Simulation summary

compound	symmetry	measured	theory	result
monoclinic cobalt aluminum fluoride (CoAlF5)	C2/m	-	r²SCAN+U	bandgap pressure coefficient αP -10.8 meV/GPa; calculated volume deformation potential of the band gap aV 1.21 eV; calculated direct-gap volume deformation potential aV 1.17 eV; volume scaling exponent of the magnetic moment 0.03; K 112 GPa
tetragonal strontium magnesium bismuth fluoride (SrMgBiF)	P4/nmm	-	r²SCAN+rVV10	bandgap pressure coefficient αP -1.2 meV/GPa; calculated volume deformation potential of the band gap aV 0.06 eV; calculated direct-gap volume deformation potential aV 0.24 eV; K 44.7 GPa
tetragonal intermetallic CsPb	I4_1/acd	-	r²SCAN	bandgap pressure coefficient αP -180 meV/GPa; calculated volume deformation potential of the band gap aV 1.91 eV; calculated direct-gap volume deformation potential aV 1.91 eV; K 10.6 GPa
rhombohedral Ca1 P1 S1 Y1	R3m	-	r²SCAN	bandgap pressure coefficient αP -46.7 meV/GPa; calculated volume deformation potential of the band gap aV 3.29 eV; calculated direct-gap volume deformation potential aV 2.68 eV; K 70.5 GPa
cubic As1 Ca3 Cl3	Pm-3m	-	r²SCAN+rVV10	bandgap pressure coefficient αP -53.6 meV/GPa; calculated volume deformation potential of the band gap aV 2.31 eV; calculated direct-gap volume deformation potential aV 2.31 eV; K 43.1 GPa
trigonal O6 Sn1 Te1 Zn1	P-31c	-	r²SCAN	bandgap pressure coefficient αP 43.5 meV/GPa; calculated volume deformation potential of the band gap aV -8.30 eV; calculated direct-gap volume deformation potential aV -8.30 eV; K 191 GPa
triclinic F6 Ge1 Sn2	P-1	-	r²SCAN	bandgap pressure coefficient αP -116 meV/GPa; calculated volume deformation potential of the band gap aV 1.57 eV; calculated direct-gap volume deformation potential aV 1.01 eV; K 13.5 GPa
monoclinic C3H5CuN4S	P2_1/c	-	r²SCAN+rVV10	bandgap pressure coefficient αP -2.0 meV/GPa; calculated volume deformation potential of the band gap aV 0.04 eV; calculated direct-gap volume deformation potential aV 0.26 eV; K 18.9 GPa
Rb4Au2SbP	Amm2	-	r²SCAN+rVV10	bandgap pressure coefficient αP -42.8 meV/GPa; calculated volume deformation potential of the band gap aV 0.86 eV; calculated direct-gap volume deformation potential aV 0.86 eV; K 20.1 GPa
MFM-300(V(III)) (C16H8O10V2)	-	-	r²SCAN+rVV10	bandgap pressure coefficient αP -30.4 meV/GPa; calculated volume deformation potential of the band gap aV 1.22 eV; calculated direct-gap volume deformation potential aV 1.11 eV; volume scaling exponent of the magnetic moment 0.07; K 40.2 GPa
orthorhombic Cs2 P2 S6	Immm	-	r²SCAN+rVV10	bandgap pressure coefficient αP -79.6 meV/GPa; calculated volume deformation potential of the band gap aV 0.93 eV; calculated direct-gap volume deformation potential aV 0.80 eV; K 11.7 GPa
cubic francium chloride (FrCl)	Pm-3m	-	r²SCAN+rVV10	bandgap pressure coefficient αP 210 meV/GPa; calculated volume deformation potential of the band gap aV -4.38 eV; calculated direct-gap volume deformation potential aV -4.38 eV; K 20.8 GPa
afwillite (Ca3Si2O6(OH)2·2H2O)	-	-	r²SCAN	bandgap pressure coefficient αP 71.0 meV/GPa; calculated volume deformation potential of the band gap aV -5.29 eV; calculated direct-gap volume deformation potential aV -5.46 eV; K 74.4 GPa
orthorhombic Co1 O4 P1	Cmcm	-	r²SCAN+U	bandgap pressure coefficient αP -2.4 meV/GPa; calculated volume deformation potential of the band gap aV 0.23 eV; calculated direct-gap volume deformation potential aV -0.74 eV; volume scaling exponent of the magnetic moment 0.01; K 95.7 GPa
beta-NaN3	-	NaN3 (C2/m): bulk modulus = 17.56 GPa (equation of state)	r²SCAN	bandgap pressure coefficient αP -51.1 meV/GPa; calculated volume deformation potential of the band gap aV 1.32 eV; calculated direct-gap volume deformation potential aV 0.80 eV; K 25.8 GPa
orthorhombic Ba1 S3 Te1	Pna2_1	-	r²SCAN+rVV10	bandgap pressure coefficient αP -200 meV/GPa; calculated volume deformation potential of the band gap aV 5.79 eV; calculated direct-gap volume deformation potential aV 5.79 eV; K 28.9 GPa